compound; space group; system; functional; remark; highest-frequency Γ mode without LO–TO splitting [cm⁻¹]; measured
rhombohedral Al5W; R32; +3.6% [1-100] uniaxial strain, lateral dimensions fixed; r2SCAN; without LO-TO splitting; 401; -
1T-TiS2; -; under +3.38% shear between [11-20] and [1-100]; vdW-DF-cx; without LO-TO splitting; 374; -
cubic Cd2YLa; Fm-3m; -; PBEsol; without LO-TO splitting; 127; -
4Hb-TaS2; -; +0.5% isotropic strain within the (0001) plane; HSE06+D3(BJ); without LO-TO splitting; 415; unstrained TaS2 (2H, P63/mmc): highest zone-centre phonon = 400 cm⁻¹ (Raman spectroscopy)